DFT results

| crystal | space group | system | functional | remark | result | experiment |
|---|---|---|---|---|---|---|
| V3Mo2Pd | P4/mmm | (101) surface, 8.7 Å film | PET-OMat-S (machine-learned potential) | - | surface energy 2.5 J m-2 | - |
| NiVGe | No. 11 | - | PET-OMat-S (machine-learned potential) | - | E_form -0.3 eV/atom | - |
| Sn2Al3RhY3 | No. 189 | - | SevenNet-0 (machine-learned potential) | without LO-TO splitting | highest optical phonon frequency at Γ 306 cm^-1 | - |
| Cu2LaSi2 | No. 69 | - | PBEsol | - | B0 119 GPa | - |
| PtSn4Se10 | No. 164 | neutral Pt-on-Sn antisite (site 1 of 2), 45-atom cell, from the pure elements | HSE06 | doubtful: it includes the strain energy of another functional's geometry | formation enthalpy -0.7 eV | - |
| ordered Mg0.625Zn0.375O | No. 139 | Cd-for-Mg substitution (site 2 of 2), 1 in 10 | vdW-DF3-opt2 | - | substitutional energy 4.3 eV | - |
| La2Mg3Ba | No. 123 | (110) slab, 11.3 Å film | r2SCAN | - | work function φ 2.8 eV | - |
| Co2Sc5As | No. 69 | Ge-for-As substitution, 1 in 4 | PBEsol | - | density of states N(E) averaged over approximately EF ± 0.4 eV 1.031 states/eV per atom | - |
| In3Ag7 | No. 12 | (100) slab, 21.9 Å film | HSE06 | - | work function φ 4.1 eV | - |
| BiInTlLaSe4 | No. 10 | - | PET-OMat-S (machine-learned potential) | - | E_form -0.9 eV/atom | - |
| MoN | Cmcm | - | r2SCAN | - | volume 10 Å³/atom | MoN (P63mc): volume 10.01 Å³/atom (diffraction) |
| Ti3Cu4Ge2 | P-62m | (10-10) surface, 15.9 Å film | PBEsol | - | surface energy 2.2 J m-2 | - |
| Zn2HgCd2Se5 | No. 160 | (11-20) slab, 4.2 Å film | PBEsol | - | CBM depth below vacuum 3.9 eV | - |
| diiron carbide (Fe2C) | No. 57 | (010) slab, 4.9 Å film | GAM | - | net magnetization 1.4 μ_B/atom | - |
| Fe3RhCo2 | P4/mmm | neutral Fe-on-Co antisite, 24-atom cell | r2SCAN | - | average nearest-neighbor outward relaxation at the defect site 0.003 Å; maximum change in position of a host atom 0.005 Å | - |
| In6As5Sb | No. 5 | Pb-for-In substitution (next to 4 As), 1 in 24 | HSE06 | doubtful: it includes the strain energy of another functional's geometry | substitutional energy 1.2 eV | - |